Al2NP in P3m1, Cd substituting for Al (4-fold site), 12.5% Cd; DFT-PBE; calculated HOMO-LUMO gap 0.000 eV
YCuAs2 in P4/nmm, (100) slab, 7.7 Å slab; DFT-PBEsol; electron work function 4.04 eV
GeBiSbTe4, neutral missing Te atom (v_Te) (next to 3 Bi) in a sheet, 28-atom cell, chemical potentials of the pure elements; DFT-PBEsol (remark: doubtful: it includes the strain energy of another functional's geometry); formation energy 1.38 eV
HfGeO4 in Cmmm, Ga at the Ge position (Ga_Ge), site fraction 1/4; RPBE (remark: doubtful: it includes the strain energy of another functional's geometry); substitution energy E_sub 0.89 eV
Co2NiSi6 in I4/mmm; DFT-PBEsol; lattice constant a 3.766 Å; unit cell dimension c 15.98 Å; mass per unit volume 5.058 g cm⁻³; average nearest-neighbor distance 2.293 Å; shortest interatomic distance d_min 2.281 Å
NbWMo in Fmm2, (010) slab, 9.0 Å slab; DFT-PBE (remark: doubtful: it includes the strain energy of another functional's geometry); surface energy per unit area 2.78 J m⁻²
Al2CS in R3m, (11-20) slab, 5.2 Å slab; DFT-r2SCAN; E_vac − E_CBM 4.24 eV
BaCaCd4Sb4 in P2/m, Ga substituting for Cd (7-fold site), 25% Ga; DFT-PBE; lattice constant a 7.700 Å; b-axis length 4.954 Å; unit cell dimension c 8.179 Å; mean dopant-site bond length (CN = 7) 3.113 Å; relative variation of the volume per atom -0.855 %
WSSe in P-3m1, two-dimensional crystal, 3L; DFT (LDA); conduction-band effective mass 0.55 m_e
Zr4C3N in R-3m, (11-20) slab, 5.0 Å slab; DFT-r2SCAN (remark: doubtful: it includes the strain energy of another functional's geometry); surface energy per unit area 3.50 J m⁻²
wurtzite GaN in P63mc, (10-10) slab, 11.0 Å slab; DFT-r2SCAN; E_vac − E_CBM 3.88 eV; vs experiment: electron affinity = 4.06 eV ((10-10) face, scanning tunnelling spectroscopy in vacuum)
beta-Nb2N in P-31m, (10-10) slab, 13.7 Å slab; DFT-PBEsol; density of states within about 0.2 eV of the Fermi energy 0.630 states/eV per atom
ordered Cd0.5Mg0.5WO4 in P2; DFT-r2SCAN; calculated bandgap energy 3.53 eV
body-centered cubic Au, (111) slab, 3.7 Å slab; PBE+SOC; electron work function 5.03 eV; vs experiment: Au (fcc, Fm-3m): work function = 5.31 eV ((111) face)
WMo in P21/m, (001) surface, 15.6 Å film; DFT-PBE; average nearest-neighbor distance 2.658 Å; z_max − z_min of the slab's atomic positions 13.89 Å; shortest interatomic distance d_min 2.548 Å
Sn3Sb2As in Immm; DFT (LDA); enthalpy of formation 0.00 eV per atom